First-principles data

Crystal	Space group	System	Method	Volume [Å³/atom]	observed
Pt2MoSe5Te	Cm, monoclinic	+0.75% strain applied along the [010] axis	optPBE-vdW	24.4	-
Ge3SiC2	Cm, monoclinic	at 5 GPa	GGA-PBEsol	14.1	-
wolframite-type nickel tungstate	-	+2% equibiaxial strain in (010)	vdW-DF2	11.7	unstrained NiWO4 (P2/c): volume 10.65 Å³/atom (diffraction)
SnCl3Br	Pmn21, orthorhombic	-	rev-vdW-DF2	32.5	-
InTe2	P-3m1, trigonal	-	rev-vdW-DF2	31.4	-
Cu3AsS4	P-43m, cubic	-	PET-MAD-S 1.6 (machine-learned potential)	18.2	Cu3AsS4 (Pmn21): volume 18.37 Å³/atom (diffraction)
tricobalt nitride (Co3N)	P6322, hexagonal	-0.5% equibiaxial strain in (11-20)	GGA-PBEsol	9.2	-
NiPd7B4	Cm	-1.6% uniaxial strain along [001]	PET-MAD-S 1.6 (machine-learned potential)	12.3	-
TePCl	P3m1, trigonal	-	DFT-LDA	23.2	-
sulfur trioxide (SO3)	P21/c, monoclinic	-	r2SCAN+D3(BJ)	12.6	volume 13.78 Å³/atom (diffraction)
Ir3UB2	P6/mmm, hexagonal	+1% strain applied along the [0001] axis	OFR2	13.5	unstrained Ir3UB2 (P6/mmm): volume 13.24 Å³/atom (diffraction)
LiAg2TlSe2	P-3m1	-	HSE	23.3	-
Sc5Rh4Cu	P4/mmm	-	r²SCAN	16.7	-
Bi2SbAsS6Se2	P1, triclinic	-	r²SCAN	30.4	-
InSe2	P-3m1, trigonal	-	HSE	23.9	-
C6H10S2	P21/c, monoclinic	-1.5% equibiaxial strain in (001)	PET-OMAD-S+D3(BJ) (machine-learned potential)	9.5	-